DFT results

| Crystal | Space group | System | Method | Result | lab value |
|---|---|---|---|---|---|
| B1 PbTe | - | (001) plane strained biaxially by +1%, remaining dimensions unchanged | PET-OMat-S (machine-learned potential) | energy relative to the unstrained cell 2.202 meV/atom; mean in-plane stress, positive in tension 0.969 GPa | - |
| MgCo2O3 | Cmc2_1, No. 36 | - | CHGNet 0.3.0 (machine-learned potential) | bulk modulus 94 GPa | - |
| defect stannite ZnIn2Se4 | I-42m, No. 121 | - | MACE-MPA-0 (machine-learned potential) | volume 29 Å³ per atom | ZnIn2Se4 (I-4): volume = 26.60 Å³/atom (diffraction) |
| InB3N4 | P3m1, No. 156 | - | PET-MAD-S 1.6 (machine-learned potential) | bulk modulus 249 GPa | - |
| CsCl-type RuSi | Pm-3m | -4.5% uniaxial strain along [001], other dimensions held | DFT (PBEsol) | lowest optical phonon at the zone centre (negative if imaginary) 278.1 cm⁻¹ | - |
| MgCrO3 | Pm-3m, No. 221 | - | CHGNet 0.3.0 (machine-learned potential) | bulk modulus 147 GPa | - |
| HfMoO5 | I4mm, No. 107 | - | DFT (PBE) | formation energy -2.5 eV per atom | - |
| MgNi2Ga | Fm-3m | - | PET-OMat-S (machine-learned potential) | volume 13 Å³ per atom | - |
| Li2Cd5 | P4/mbm, No. 127 | - | MS2 | calculated band gap 0.0 eV | - |
| TiCuAl2 | R3m, No. 160 | - | DFT (PBE) | lattice constant a 2.815 Å; lattice constant c 26.85 Å; density 4.470 g/cm³; mean distance to the nearest neighbour 2.698 Å | - |
| ZrRe2O8 | P-3m1, No. 164 | - | DFT (PBE) | density of states within about 0.4 eV of the Fermi level 0.413 states/eV per atom | - |
| ordered Mg0.5Zn0.5Te | P3m1, No. 156 | - | GW (G0W0@PBE) | calculated smallest direct gap 2.334 eV | - |
| RbLiTa2O6 | Amm2 | -1% biaxial strain in the (001) plane | HSE06@PBE | calculated band gap 4.3 eV | - |
| ordered InGa0.5Al0.5S3 | P-6m2, No. 187 | - | DFT (PBE) | lowest optical phonon at the zone centre (negative if imaginary) -122.4 cm⁻¹ | - |
| CsBaBr3 | Pnma, No. 62 | - | r2SCAN meta-GGA | hole mass (harmonic mean over directions) 1.821 m_e | - |
| Zr2TiMoS8 | P2/m, No. 10 | +2% [100] uniaxial strain | rev-vdW-DF2 | density of states within about 0.4 eV of the Fermi level 0.412 states/eV per atom; energy relative to the unstrained cell 3.199 meV/atom; uniaxial stress, positive in tension 2.619 GPa | - |